Formula, Space group, Case, Functional, Result, experiment
Bi3SbS2Te4, "R3m, no. 160", -, r²SCAN+D3(BJ), cell parameter a 4.230 Å; lattice parameter c 60.25 Å; calculated density 7.059 g/cm3; average nearest-neighbor distance 2.970 Å, -
C18H16O4S2, "P21/c, no. 14", external pressure of 4 GPa, HSE06+D3, cell parameter a 11.38 Å; lattice parameter b 8.035 Å; lattice parameter c 7.431 Å; calculated density 1.790 g/cm3; average nearest-neighbor distance 1.213 Å; d_min(O–first shell) 1.346 Å, "C18H16O4S2 (P21/c): a = 12.164, b = 8.759, c = 7.875 Å (single crystal, 293 K, single-crystal diffraction, on the paper's own axes)"